Calculated properties

| crystal | symmetry | case | method | remark | result | measured |
|---|---|---|---|---|---|---|
| L12 Ni3Sn | Pm-3m | +0.8% uniaxial strain along [001] | WC | - | calculated band-gap energy 0.0 eV | unstrained Ni3Sn (P63/mmc): band gap = 0 eV (a metal, no gap) |
| K2CdTe2 | Ibam | - | PET-MAD-S 1.6 (machine-learned potential) | - | lowest optical phonon frequency at Γ (imaginary shown as negative) 47.98 cm^-1 | - |
| TaFeIrZn | #216 | - | r2SCAN+rVV10 | - | ΔE_f -0.3 eV per atom | - |
| TaNbCo₃Cu | #160 | - | DFT (PBEsol) | - | electronic density of states near the Fermi level (within about 0.2 eV) 1.193 states/eV per atom | - |
| beta-indium monoselenide | - | - | HSE06+D3 | - | unit-cell parameter a 4.027 Å; length of lattice vector c 17.24 Å; theoretical density 5.315 g/cc; mean NN distance 2.640 Å; shortest In–neighbor distance in the first coordination shell 2.640 Å; longest center-to-vertex distance in the In coordination polyhedron 2.789 Å | a = 4, c = 16.62 Å (β, exfoliated flakes, X-ray diffraction), density = 5.55 g/cm³ (hexagonal) |
| Y₃SiC | #221 | lattice fixed to that of Sc₃SiC | DFT (PBEsol) | - | mean NN distance 2.374 Å; average distance from the Y site to its 2 nearest neighbors 2.192 Å | - |
| Zn2TeSe | Cm | - | DFT (PBEsol) | - | theoretical density 4.692 g/cc; mean NN distance 2.481 Å; unit-cell parameter a 15.07 Å; b lattice parameter 4.137 Å; length of lattice vector c 10.73 Å; β angle of the conventional unit cell 134.4 ° | - |
| NaAgS | P63/mmc | - | HSE06 hybrid DFT | - | calculated minimum vertical band gap 0.971 eV | - |
| eta-AuSn4 | Ccce | - | r2SCAN+rVV10 | - | electronic density of states near the Fermi level (within about 0.2 eV) 0.403 states/eV per atom | - |
| Al₂CTe | #122 | - | MACE-MPA-0 (machine-learned potential) | - | bulk modulus B 83 GPa | - |
| TiTaInC | #186 | lattice fixed to that of TiVInC | DFT (PBEsol) | - | phonon-limited basal-plane resistivity at 300 K 17.07 μΩ·cm; c-axis resistivity due to electron-phonon scattering at 300 K 16.53 μΩ·cm; electron-phonon mass enhancement parameter λ 0.203; electron MFP at 300 K 15.99 nm | - |
| BaLa₂Fe | #160 | - | LAK | doubtful: it includes the strain energy of another functional's geometry | ΔE_f 0.6 eV per atom | - |
| RuCuAl₂ | #160 | - | DFT (PBEsol) | - | elastic stiffness c33 289.1 GPa; elastic stiffness c44 61.32 GPa; free-carrier plasma energy averaged over all directions 5.442 eV; free-carrier plasma energy in the ab plane 4.997 eV; c-axis Drude plasma frequency 6.237 eV; directionally averaged resistivity–mean free path product 9.658 10⁻¹⁶ Ω m² | - |
| MgCd₃S₃Se | #156 | biaxial ε_∥ = +2.4%, (0001) plane | DFT (PBEsol) | doubtful | low-frequency dielectric constant 10 | - |
| α-KrF2 | I4/mmm | at 6 GPa | LDA (VWN) | - | calculated minimum vertical band gap 3.147 eV | - |
| FrK₃I₄ | #65 | - | PET-MAD-S 1.6 (machine-learned potential) | - | lowest optical phonon frequency at Γ (imaginary shown as negative) 22.93 cm^-1 | - |